DFT results

[PET-MAD-S 1.6+D3(BJ) (machine-learned potential)] β-mercuric sulfide in F4̄3m, no. 216, uniaxially strained by -1% along [001] (remark: without LO-TO splitting): highest zone-center phonon = 160 cm-1 [measured: HgS (F-43m): highest zone-centre phonon 177 cm⁻¹ (film, optical spectra)]
[r2SCAN+rVV10] trigonal palladium dioxide in P3̄m1, no. 164: hole mass (harmonic mean over directions) = 3.156 m_e
[DFT (PBEsol)] rhombohedral Ag₂Ni₃Sn₂ in R3̄m, no. 166: lowest optical phonon at the zone centre (negative if imaginary) = 68.24 cm⁻¹, resistivity from phonons at 300 K (in the basal plane) = 9.503 μΩ cm, resistivity from phonons at 300 K (along c) = 26.25 μΩ cm, electron-phonon coupling constant λ = 0.329, electrons' mean free path at 300 K = 9.294 nm
[revTPSS] trigonal silver aluminum diselenide in P3m1, no. 156, uniaxially strained by -1.5% along [11̄00]: theoretical band gap = 1.04 eV [measured: unstrained AgAlSe2 (I-42d): band gap 2.55 eV]
[r2SCAN meta-GGA] tetragonal Ag₂CuSbTe₄ in I4̄2m, no. 121, +2% strain along [100], no Poisson relaxation (remark: without LO-TO splitting): highest zone-center phonon = 164 cm-1
[DFT (PBEsol)] tetragonal Zn₂SnSe₄ in I4̄, no. 82: elastic constant C13 = 28.10 GPa, elastic constant C33 = 56.35 GPa, elastic constant C44 = 29.20 GPa, Poisson's ratio (Hill average) = 0.259, longitudinal speed of sound in a polycrystal = 3.561 km/s, transverse speed of sound in a polycrystal = 2.030 km/s
[SevenNet-0 (machine-learned potential)] rhombohedral ordered Mg₀.₄Zn₀.₆S₀.₈Te₀.₂ in R3m, no. 160: lowest optical phonon at the zone centre (negative if imaginary) = 25.13 cm⁻¹
[MACE-MPA-0 (machine-learned potential)] VCoSi in P-62m (remark: without LO-TO splitting): highest zone-center phonon = 438 cm-1
[HSE06 hybrid DFT] Ba2CoAuN in P4/mmm: density of states within about 0.2 eV of the Fermi level = 0.385 states/eV per atom, shear modulus (Hill average) = 31.30 GPa, Young's modulus (Hill average) = 80.83 GPa, elastic constant C11 = 106.3 GPa, elastic constant C12 = 30.20 GPa, elastic constant C13 = 23.87 GPa
[HSE06 hybrid DFT] tetragonal ordered Ti₀.₅Zr₀.₅SnAs in P4mm, no. 99 (remark: without LO-TO splitting): highest zone-center phonon = 241 cm-1
[MS-B86bl] HfGeO4 in Cmmm: formation energy = -2.40 eV/atom
[HISS+SOC] rhombohedral YAuO₂ in R3̄m, no. 166: theoretical band gap = 3.60 eV
[r2SCAN-L] tetragonal WCu₄Al₃ in P4/mmm, no. 123: volume = 13.1 Å³/atom
[DFT (PBEsol)] rhombohedral YAsO₃ in R3m, no. 160: hole mass (harmonic mean over directions) = 2.272 m_e, shear modulus (Hill average) = 21.31 GPa, Young's modulus (Hill average) = 58.27 GPa, highest zone-centre vibration of the computed cell = 755.8 cm⁻¹, Poisson's ratio (Hill average) = 0.367, longitudinal speed of sound in a polycrystal = 4.974 km/s
[DFT (PBEsol)] monoclinic Cs₂NaInBr₄ in P2/m, no. 10 (remark: without LO-TO splitting): highest zone-center phonon = 118 cm-1
[DFT-LDA] monoclinic CdHg₅Se₂Te₄ in Cm, no. 8 (remark: doubtful: it includes the strain energy of another functional's geometry): formation energy = -0.18 eV/atom
[HSE06 hybrid DFT] tetragonal Li₆S₂Se in I4/mmm, no. 139: volume = 16.0 Å³/atom
[DFT (PBEsol)] ZrCoAs in F-43m, +2.4% biaxial strain in the (001) plane: volume = 16.5 Å³/atom
[RPA@r2SCAN] AgGaS2 in R3m: formation energy = -0.55 eV/atom [measured: AgGaS2 (I-42d): formation enthalpy -302.8 kJ/mol (298 K, EMF)]
[DFT-LDA] tetragonal CaLa₂Ga₃ in P4/mmm, no. 123, uniaxially strained by -2.4% along [001]: density of states within about 0.2 eV of the Fermi level = 0.762 states/eV per atom
[r2SCAN meta-GGA] hexagonal NbNi₆Ga in P6̄m2, no. 187: formation energy = -0.23 eV/atom
[r2SCAN+D3(BJ)] tetragonal CuZn₂AlS₄ in I4̄2m, no. 121: static dielectric constant = 8.2
[rVV10] hexagonal ordered Mo₀.₅W₀.₅Te₂ in P6̄m2, no. 187, m/n superlattice, m = 1, n = 1: mean lattice thermal conductivity at 300 K = 13.68 W/(m K), lattice thermal conductivity across the c axis at 300 K = 19.70 W/(m K), mean lattice thermal conductivity at 300 K with a single isotope of each element = 14.28 W/(m K)
[DD-r2SCANH] trigonal Ce₂N₂Se in P3̄m1, no. 164, -3% biaxial strain parallel to (0001), zero out-of-plane strain: theoretical band gap = 1.68 eV